Computed values

1T-SnS₂, two-dimensional (2D) nanosheet, 3 layers thick by PBE+D3(BJ) → theoretical band gap 1.50 eV [expt.: SnS2 (P-3m1): band gap 2.27 eV (monolayer)]
MoGeSi (1 1 0) (I4mm), film thickness 6.9 Å by PBE+D2 → theoretical band gap 0.00 eV
Na₃LiCu₄O₄ (Imm2) by HSE06+D4 → theoretical band gap 2.59 eV
BiTeCl (P6₃mc), two-dimensional (2D) nanosheet, 3 layers thick by r²SCAN+rVV10 → theoretical band gap 0.44 eV [expt.: BiTeCl (P63mc): band gap 0.77 eV (an absorption edge that doping may raise slightly, at 5 K, by infrared transmission, on thin flakes)]
Bi₂ScSbSe₂Te₄ (Pm), two-dimensional (2D) nanosheet, 2 layers thick by MS2 → theoretical band gap 0.79 eV
AuO₂, (001)-oriented film, approx. thickness 7 Å, Cu instead of the outermost Au by PBEsol → theoretical band gap 0.00 eV
Ge₂SiCN₄O₂ (P1) by HSE06 → theoretical band gap 5.16 eV
LaB6 (Pm-3m) by PBEsol → theoretical band gap 0.00 eV
alpha-cristobalite-like CO₂ (P4₁2₁2) by LDA → theoretical band gap 6.46 eV
rutile TiO2 (P42/mnm) by r2SCAN → theoretical band gap 2.37 eV [expt.: band gap 3.0 eV (rutile, bulk)]
In₂Ga₃AlAs₆ (Cm) by r2SCAN → theoretical band gap 0.73 eV
Ga2AlAsSb2 (Imm2), (010) surface, 8.6 Å film by PBE+D3(BJ) → theoretical band gap 0.75 eV
C (0 0 1) (Ia-3), H-terminated 6.7 Å slab by LDA → theoretical band gap 2.65 eV [expt.: bulk C (diamond, Fd-3m): band gap 5.48 eV (298 K)]
TiCoSi (P-62m), (10-10) surface, 15.5 Å film by PBEsol → theoretical band gap 0.00 eV
TaNbSe₂Te₂ (Cm) by PBE+D3(BJ) → theoretical band gap 0.00 eV
ordered ZnS₀.₅Se₀.₅ (0 1 0) (Pmc2₁), film thickness 6.8 Å by HSE06@PBE → theoretical band gap 2.81 eV